Simulation summary

Within MACE-MPA-0 (machine-learned potential), HgPbTe2 [P-4m2] is found to have a ΔH_f of -0.19 eV per atom.
Within vdW-DF, Ca2AlO4 [I4/mmm] is found to have an electronic density of states near the Fermi level (within about 0.2 eV) of 0.921 states/eV per atom.
Ag₂PdO₂ [Immm] (under biaxial strain of -2% in the (010) plane) was studied in PET-MAD-S 1.6 (machine-learned potential), where its average volume per atom equals 13.3 Å³/atom. Experiment gives unstrained Ag2PdO2 (Immm) a volume of 13.56 Å³/atom (diffraction).
Within DSH, C₁₀H₁₂O₈ [P1̄] (pressurized to 6 GPa) is found to have a computed minimum direct band gap of 6.629 eV.
Within PET-OMat-S (machine-learned potential), Cu₂SnGeS₆ [R3] (remark: doubtful: it includes the strain energy of another functional's geometry) is found to have a ΔH_f of -0.12 eV per atom.
HfNi₂Ru₄Zn [Amm2] (under biaxial strain of -1.5% in the (001) plane) was studied in r2SCAN, where its electronic density of states near the Fermi level (within about 0.2 eV) equals 0.874 states/eV per atom, its strain energy equals 6.309 meV per atom and its ⟨σ_∥⟩ (tension positive) equals -5.039 GPa.
Li₁₄P₂N₆O₃ [P3̄] was studied in TPSS, where its conduction-band effective mass equals 0.63 m₀.
Fe2CrCSn [P4/mmm] (-1% biaxial strain in the (001) plane) was studied in PBEsol, where its a-axis lattice constant equals 3.796 Å, its lattice parameter c equals 3.890 Å, its mass density equals 8.719 g/cm³, its average nearest-neighbor distance ⟨d_NN⟩ equals 2.065 Å, its shortest Cr–neighbor distance in the first coordination shell equals 1.945 Å and its maximum first-shell Cr–neighbour separation r_max equals 1.945 Å.
Mg₂Ni₂Al [Immm] was studied in MACE-MPA-0 (machine-learned potential), where its average volume per atom equals 15.6 Å³/atom.
Within LDA, alpha-molybdenum diboride (uniaxially strained by +1% along [11̄00]) is found to have an electronic density of states near the Fermi level (within about 0.2 eV) of 0.476 states/eV per atom, an avg. Fermi velocity v_F of 6.643 10⁵ m/s, a strain energy of 1.330 meV per atom and a uniaxial normal stress (compression negative) of 4.815 GPa.
Within r2SCAN, NdRu₂AsP [I4mm] is found to have a ΔH_f of -0.99 eV per atom.
Within r2SCAN+D3(BJ), calcium indium oxide (CaIn₂O₄) [I4/mmm] is found to have a ΔH_f of -2.12 eV per atom.